Calculated properties

formula, symmetry, system, experiment, functional, result
Na2SICl3Br2, Fmm2, -, -, r²SCAN+SOC, theoretical direct band gap 1.548 eV
Ba₂InO₄, "I4/mmm, tetragonal", -, -, SevenNet-0 (machine-learned potential), C44 34.62 GPa; νH 0.302; polycrystalline P-wave velocity 4.725 km/s; polycrystalline shear wave velocity 2.514 km/s; elastic Debye temperature θD 320.6 K
zinc-blende CdTe, -, -, band gap = 1.5 eV (zinc blende), r2SCAN meta-GGA, theoretical band gap Eg 1.17 eV
K2NiF4-type Ba₂SnO₄, -, +0.5% [001] uniaxial strain, unstrained Ba2SnO4 (I4/mmm): volume = 16.17 Å³/atom (diffraction), HSE06 hybrid DFT, volume per atom 16.4 Å^3/atom
Rb₂Sc₂F₄Br₃Cl, "I4mm, tetragonal", (001) in-plane biaxial strain of -1.5%, -, DFT-LDA, volume per atom 22.7 Å^3/atom
V₅Au, "Cmmm, orthorhombic", -, -, PET-MAD-S 1.6 (machine-learned potential), bulk modulus B 173 GPa
PtAlF₆, "C2/m, monoclinic", -, -, rVV10, volume per atom 12.6 Å^3/atom
TaPO₅, "P4/nmm, tetragonal", -, -, HISS+SOC, theoretical band gap Eg 6.38 eV